Calculated properties

At the DFT-r2SCAN level, K4Ta3NbO12 (potassium tantalum niobium oxide) (Im-3m, cubic) shows an atomic volume of 13 Å³ per atom.

At the SOGGA level, TiW2Al6 intermetallic (C222, orthorhombic) (under 6 GPa) shows an atomic volume of 15 Å³ per atom.

At the HSE06+D3 level, C8H8ClNO6 (P-1, triclinic) (under 4 GPa) shows an atomic volume of 9 Å³ per atom. Experimentally, C8H8ClNO6 (P-1) at ambient pressure has a volume of 10.37 Å³/atom (223 K, diffraction).

According to rSCAN, CsAu (Pm-3m) (at 2 GPa) has an atomic volume of 35 Å³ per atom. In experiments on CsAu (Pm-3m) at ambient pressure, the volume is 38.60 Å³/atom (293 K, diffraction).

According to rVV10, C4H6O2S2 (P-1) (at 3 GPa) has an atomic volume of 9 Å³ per atom. Measurements on C4H6O2S2 (P-1) at ambient pressure find a volume of 10.92 Å³/atom (153 K, diffraction).

At the DFT-r2SCAN level, K2NiF4-type calcium orthogermanate (I4/mmm, tetragonal) (uniaxial strain ∥ [110]: +1.5%) shows an atomic volume of 12 Å³ per atom. In experiments on unstrained Ca2GeO4 (Pnma), the volume is 14.46 Å³/atom (295 K, diffraction).

According to CHGNet 0.3.0 (machine-learned potential), discandium carbide (P-3m1, trigonal) has an atomic volume of 18 Å³ per atom.

At the rev-vdW-DF2 level, Se3 Te5 V1 W3 (P3m1, trigonal) shows an atomic volume of 23 Å³ per atom.

According to DFT-r2SCAN, CrCo2Ge (chromium cobalt germanide) (P4/mmm, tetragonal) has an atomic volume of 12 Å³ per atom.

According to r2SCAN-L, Li2 Mg1 Si1 Te4 (I-42m, tetragonal) has an atomic volume of 30 Å³ per atom.

According to DFT (LDA), Sr3Al intermetallic (P4/mmm, tetragonal) has an atomic volume of 37 Å³ per atom.

According to DFT-r2SCAN, Mg2CdY3Cu3 intermetallic (Amm2, orthorhombic) (ε_biax = -0.75% in the (001) plane) has an atomic volume of 21 Å³ per atom.

At the rVV10 level, Ge1 Se1 Te1 (Immm, orthorhombic) (under 1.5 GPa) shows an atomic volume of 30 Å³ per atom.

According to DFT-PBEsol, Cu4PtNi intermetallic (Pm, monoclinic) has an atomic volume of 12 Å³ per atom.

According to DFT-PBEsol, Al1 As1 Ga3 P2 Sb1 (P1, triclinic) has an atomic volume of 23 Å³ per atom.

According to SevenNet-0 (machine-learned potential), Nb2Cr4Mo3 (P-3m1) has an atomic volume of 14 Å³ per atom.

According to TPSSh, cadmium metasilicate (R-3, rhombohedral) has an atomic volume of 10 Å³ per atom. Measurements on CdSiO3 (P21/c) find a volume of 12.62 Å³/atom (293 K, diffraction).

At the r2SCAN+D3(BJ) level, C20H14S2 (P2_1/c, monoclinic) (under 1 GPa) shows an atomic volume of 9 Å³ per atom. Experimentally, C20H14S2 (P21/c) at ambient pressure has a volume of 10.11 Å³/atom (93 K, diffraction).

At the SevenNet-0 (machine-learned potential) level, Br4 Cl2 Ir1 Rb2 (I4/mmm, tetragonal) shows an atomic volume of 33 Å³ per atom.

At the TPSS level, CdSb2 (cadmium antimonide) (Pa-3, cubic) shows an atomic volume of 29 Å³ per atom.

According to r2SCAN+D3(BJ), C2HgN2Se2 (P21/c) (-2% uniaxial strain along [010]) has an atomic volume of 21 Å³ per atom.

At the DFT-r2SCAN level, BaPbUCoO6 (P4/nmm) shows an atomic volume of 15 Å³ per atom.

According to DFT-PBEsol, Ge1 Ru2 Si1 (P2_1, monoclinic) has an atomic volume of 13 Å³ per atom.

At the rigid-ion Morse (force field) level, O8 Si3 Sn1 (C2, monoclinic) (ε_biax = +1.5% in the (001) plane) shows an atomic volume of 15 Å³ per atom.